First-principles data

When trigonal ordered PdTeSe₀.₅S₀.₅ (space group P3m1, #156) (P3m1 ordering, 25% unlike pairs) is calculated with PET-OMat-S (machine-learned potential) (remark: doubtful: it includes the strain energy of another functional's geometry), the formation energy is -0.2 eV atom⁻¹.
We ran DFT-LDA on monoclinic Sb₂Se₃ (space group C2/m, #12) (remark: doubtful: it includes the strain energy of another functional's geometry) and found that its formation energy is -0.2 eV atom⁻¹. Measurements on Sb2Se3 (Pnma) find a formation enthalpy of -127.9 kJ/mol, or -0.2651 eV/atom (powder, 298.15 K, direct-synthesis block calorimetry).
When orthorhombic Mo₃TiS₄Se₄ (space group Pmm2, #25) (+1% (010) biaxial strain) is calculated with rev-vdW-DF2 (remark: doubtful: the average over energy may be far from the value at the Fermi level itself, and can even change the other way), the electronic DOS in a window of about ±0.4 eV centered on the Fermi energy is 0.352 states/eV per atom.
When monoclinic ordered Al₀.₅In₀.₅N (space group Cm, #8) ((001) biaxial strain, ε_∥ = +1.5%, ε_⊥ = 0) is calculated with r2SCAN+D3(BJ), the computed E_g (direct) is 1.519 eV. Experiment gives Al0.5In0.5N (alloy, wurtzite, P63mc) an optical gap of 2.56 eV (film, sputtered on sapphire, degenerate n-type 10^20-10^21 cm-3, Burstein-Moss shifted).